First-principles data

PtCu in P3m1 | MEAM (force field) | average volume per atom 13.8 Å3/atom
rock-salt stannous selenide, +1.6% biaxial strain in (001), no Poisson relaxation | PBE | E(ε) − E(0) 5.836 meV per atom | ⟨σ_∥⟩ (tension positive) 1.917 GPa
Fe2SSe in P21/m, -3% uniaxial strain along [100], other dimensions held | PBEsol (remark: doubtful) | electronic density of states near the Fermi level (within about 0.2 eV) 0.400 states/eV per atom
Au3K3Sb2 in No. 166 | HSE06@PBE | theoretical E_g 1.48 eV
scandium orthoarsenate in No. 119, using the ScSbO4 cell parameters | r²SCAN | mean distance to the closest neighbouring atom 1.757 Å | avg. NN distance at the As site (4 neighbors) 1.703 Å
GaAgOS in No. 25, (010) plane strained biaxially by -2.4% | PW91 | average volume per atom 17.5 Å3/atom
ordered LiMg0.5Hg0.5 in No. 225 | LDA | theoretical E_g 0.00 eV
ordered Sc0.5Al0.5N in No. 33, (100) plane strained biaxially by -1.5% | LDA | directionally averaged hole effective mass (harmonic mean) 0.707 m_0
ordered Hf0.5Zr0.5O2 in No. 115, (001) plane strained biaxially by +1.2% | PBE (remark: without LO-TO splitting) | ω_max(Γ) 618 cm^-1
MgSr2B2O6 in No. 12 | HSE06 | theoretical E_g 6.32 eV; vs experimental value: optical gap 7.21 eV (single crystal, UV cut-off edge in transmission)
Hg3S2Se in No. 156 | Stillinger-Weber (force field) | average volume per atom 26.1 Å3/atom
NiCaCl5 in No. 15 | PET-OMat-S (machine-learned potential) | E_form -1.39 eV atom⁻¹
IrCo2Pt in I-4m2, -1% biaxial strain in the (100) plane | PBEsol | average volume per atom 12.4 Å3/atom
NbHfCN in No. 123 | MS2 | electronic density of states near the Fermi level (within about 0.2 eV) 0.357 states/eV per atom | Fermi-surface average of v_F 7.841 10⁵ m/s
Cu2ScAlO4 in P-3m1 | r²SCAN | theoretical lowest direct bandgap 2.454 eV
GeSb2SeTe3 in R3m | rVV10 | E_form -0.13 eV atom⁻¹
GaIn2ScN4 in No. 65, (001) plane strained biaxially by +2.4% | CHGNet 0.3.0+D3(BJ) (machine-learned potential) | E(ε) − E(0) 5.859 meV per atom | ⟨σ_∥⟩ (tension positive) 3.268 GPa
HfSSe, nanosheet | PBE | theoretical E_g 0.85 eV
InGaAsCl in P3m1 | LDA | electronic density of states near the Fermi level (within about 0.2 eV) 0.253 states/eV per atom
VHfO4 in No. 115 | PBEsol+U (remark: doubtful) | effective mass of electrons 0.76 m_0
V4TaCN4 in No. 156 | PBE | average volume per atom 9.3 Å3/atom
Au6CdZrSe6 in R3, -0.75% biaxial strain in the (0001) plane | PBEsol | strain along the (0001) plane normal 0.535 %
IrRu2Ti in No. 123 | optB86b-vdW | theoretical E_g 0.00 eV
AuCu3-type Sn3Y, -1.2% [111] uniaxial strain | optB88-vdW | softest optical mode frequency at q = 0 (negative if unstable) 66.46 cm^-1